DFT results

Mg4IrCu (space group I422) by MS-B86bl => density of states within about 0.4 eV of the Fermi energy 0.301 states/eV per atom
monoclinic copper germanium sulfide by PBEsol (remark: doubtful: the gap is so narrow that the bands may be crossed or inverted) => calculated band gap E$_g$ 0.13 eV; vs lab value: band gap 1.59 eV (exciton photoluminescence)
tetragonal calcium copper ruthenium germanide (CaCuRuGe$_2$) (space group #119) by optB86b-vdW => calculated band gap E$_g$ 0.00 eV
monoclinic AlLaSSe (space group #6) by PET-OMAD-S (machine-learned potential) (remark: without LO-TO splitting) => highest-frequency Γ mode without LO–TO splitting 294 cm-1
Ba2CuAgCd2S5 (space group Cm) by r2SCAN => ΔH$_f$ -1.25 eV per atom
tetragonal V-Ir-Rh compound VIrRh$_2$ (space group #123) by PBEsol => volume 13.4 Å³/atom
orthorhombic strontium lead selenide (SrPb$_3$Se$_4$) (space group #65) by HLE17 (remark: doubtful) => conduction-band effective mass 0.21 m_0
tetragonal Zr-Ag-Cu compound Zr$_2$AgCu (space group #99) by PBEsol => θ$_D$ from the mean sound velocity 321.4 K